Computed values

[r2SCAN meta-GGA] Y11ThTa3TcO28 (space group P2, No. 3): energy of formation = -3.6 eV/atom
[a learned potential, on slabs that it relaxed and DFT didn't] Ti8CdB14Sb (space group P3m1, No. 156): mean surface energy of the equilibrium shape, from slabs that a learned potential relaxed and DFT didn't = 1.27 J/m², share of the equilibrium shape on its main form of face, from slabs that a learned potential relaxed and DFT didn't = 75 %, flatness of the equilibrium shape, from slabs that a learned potential relaxed and DFT didn't = 5.58, elongation of the equilibrium shape, from slabs that a learned potential relaxed and DFT didn't = 1, sphericity of the equilibrium shape, from slabs that a learned potential relaxed and DFT didn't = 0.59
[r2SCAN meta-GGA] Ba2AgRuO6 (space group Pmc2_1, No. 26): largest atomic moment = 1.24 μB, magnetisation = 0.00 T, size of the spin polarisation at Fermi level = 0.00 %, lead of parallel spins over the best other order = -30.9 meV per magnetic atom
[r2SCAN meta-GGA] Ba3(AsO4)2 (space group R-3m, No. 166): bulk modulus = 78 GPa
[r2SCAN+rVV10] Cu2WTe4 (space group I-42m, No. 121): shear modulus = 18 GPa, Young's modulus = 44 GPa
[r2SCAN meta-GGA] KLiTa4Te3 (space group P4/mmm, No. 123): density = 8.62 g/cm³, energy above competing phases = 36 meV/atom, cohesive energy = 5.13 eV/atom, states at Fermi level = 0.38 per eV per atom
[HSE06 hybrid DFT] Hg5Cd5Te2S8 (space group P-4, No. 81): theoretical band gap = 0.9 eV
[optB86b-vdW] InF (space group Cmcm, No. 63): net moment = 0.0 μB/atom
[r2SCAN meta-GGA] Hf2N2Po (space group I4/mmm, No. 139): energy of formation = -1.4 eV/atom
[r2SCAN meta-GGA] Hf3TaC4 (space group R-3m): energy of formation = -1.0 eV/atom
[PBE0] Ba31O30(OH)Br (space group Cm, No. 8): energy of formation = -2.5 eV/atom
[r2SCAN+rVV10] Ge2S3 (space group Pnma, No. 62): density = 3.87 g/cm³, energy above competing phases = 83 meV/atom, cohesive energy = 3.75 eV/atom
[r2SCAN meta-GGA] NiPd2 (space group P-3m1, No. 164): shear modulus = 69 GPa, Young's modulus = 184 GPa
[DD-r2SCANH with spin-orbit coupling] inverse spinel Zn2SnO4 (space group Imma, No. 74): theoretical band gap = 4.0 eV
[r2SCAN+rVV10] K3TlLa4Se8 (space group R-3m, No. 166): bulk modulus = 38 GPa
[r2SCAN+rVV10] γ-PtBi2: energy of formation = -0.2 eV/atom
[r2SCAN meta-GGA] Hf12Re5Os4Au5 (space group P4/mmm, No. 123): energy of formation = -0.6 eV/atom
[derived from HSE06, and from the study of self-trapping (r2SCAN, with the carrier's self-interaction removed), with any spin-orbit correction] CsGa4O(OH)3F8 (space group Pm): theoretical band gap, with any spin-orbit shift, less the depth of the self-trapped hole's level = 1.93 eV
[derived from the study of a defect (r2SCAN, against HSE06's band edges), and from the study of self-trapping (r2SCAN, with the carrier's self-interaction removed)] TiSi5O12 (space group P2), interstitial H: cost of replacing a hole by a proton = -1.58 eV
[r2SCAN+rVV10] Ba2CaMoO6 (space group I4/m, No. 87), (100) surface plane: surface energy = 1.2 J/m2
[r2SCAN+U] LuCuO3 (space group Pnma, No. 62): elongation of the equilibrium shape = 1.07, flatness of the equilibrium shape = 1.17, share of the equilibrium shape on its main form of face = 28 %, mean surface energy of the equilibrium shape = 1.44 J/m², formation energy of a 5 nm particle = -2.131 eV per atom, sphericity of the equilibrium shape = 0.95
[r2SCAN meta-GGA] ZrCo3B2 (space group R-3m, No. 166): volume = 10 Å³/atom; vs experiment: ZrCo3B2 (P6/mmm): volume = 10.39 Å³/atom (diffraction)
[the study of a defect (r2SCAN, against HSE06's band edges)] Mg3WN4 (space group I-43m, No. 217), Cu_i: defect's formation energy in mid-gap, under the growth that favours it = 3.75 eV, mid-gap cost of interstitial Cu from its element = 3.75 eV
[a fit to the RPA's screening (on r2SCAN's bands)] ZnRh2O4 (space group Fd-3m): inverse range of the screening = 1.45 Å⁻¹